ScHfCu2 in Pm by PBEsol => ΔEf -0.19 eV/atom
NaInF4 in R-3m by PET-MAD-S 1.6 (machine-learned potential) => ΔEf -2.90 eV/atom
MgSnSSe in Pmm2 by PBE => ΔEf -0.77 eV/atom
β′-AgZn by rSCAN (remark: doubtful: it includes the strain energy of another functional's geometry) => ΔEf -0.03 eV/atom [experiment: formation enthalpy -13 kJ/mol]
Na8GaNbO8 in C2/m by SevenNet-l3i5 (machine-learned potential) => ΔEf -1.55 eV/atom
Ta3VC4 in Pm-3m by PBEsol => ΔEf -0.60 eV/atom
Fe6PtMn in P4/mmm by PBEsol => ΔEf 0.03 eV/atom
tetragonal Nb4N3 by LDA (remark: doubtful: it includes the strain energy of another functional's geometry) => ΔEf -1.55 eV/atom
AlCu in R-3m by MACE-MPA-0 (machine-learned potential) => ΔEf -0.13 eV/atom [experiment: AlCu (η2, C2/m): formation enthalpy -39.9 kJ/mol]
1T-niobium diselenide by PET-OMat-S (machine-learned potential) (remark: doubtful: it includes the strain energy of another functional's geometry) => ΔEf -0.79 eV/atom
FeNiF4 in Cmmm by PBEsol => ΔEf -1.97 eV/atom
ordered Ta0.5Nb0.5N in P-6 by PBEsol => ΔEf -1.37 eV/atom